Simulation summary

Crystal  Space group  System  Method  Calculated min. direct gap [eV]  experiment
Sr2PtH6  Cmce  (110) surface plane, 7.7 Å film  GGA-PBEsol  1.873  -
Ga6P5As  P31m  -  HSE06  1.993  -
K2Pb2AsSb  P3m1  (11-20) surface plane, 8.8 Å film  GGA-PBEsol  0.305  -
Fr5Br4I  Immm  (100) surface plane, 5.2 Å film  HSE06  4.377  -
Zn2Ge3O8  -  (100)-oriented film, about 10 Å thick (on the ordered crystal's own axes)  HSE06  4.548  -
CsAuC2  P4/mmm  (110) surface, 10.0 Å film  HSE06  2.755  -
BaAl2S4  -  (100)-oriented film, about 8 Å thick (on the ordered crystal's own axes), with O for the outermost S  HISS  4.755  -
CuSnBiTe3  P21/m  (010) surface, 8.5 Å film  r2SCAN+SOC  0.781  -
LaOBr  -  (101)-oriented film, about 14 Å thick  HSEsol  4.130  -
beta-PbO2  P4_2/mnm  (100) surface plane, 12.5 Å film  rVV10  0.224  -
HCoO2  R-3m  -  r²SCAN  1.853  -
Hf2CN4  P-3m1  (10-11) surface, 8.5 Å film  r2SCAN+D3(BJ)-ATM  3.276  -
K2AgAuTe2  P-6m2  (11-20) surface plane, 7.0 Å film  r²SCAN  1.791  -
14H-PbI2  -  ultrathin sheet, 1 layer  r2SCAN+rVV10+SOC  2.368  PbI2 (R-3m): band gap 2.8 eV (film, 2 layers, scanning tunnelling spectroscopy)
InGa4AsSb4  R3m  (11-20) surface plane, 8.6 Å film  LDA  0.828  -
MgSi2O5  Cmcm  -  MS0  5.729  -